DFT results

MACE-MPA-0 (machine-learned potential) run on Sn4GeSi4C3 (Cm) (remark: doubtful: it relaxed to a cell whose proportions differ from the given one's by over 8%) finished: volume = 19 Å³ per atom
r2SCAN+D3(BJ) run on cubic ZnS finished: volume = 19 Å³ per atom [measured: volume 19.84 Å³/atom (diffraction)]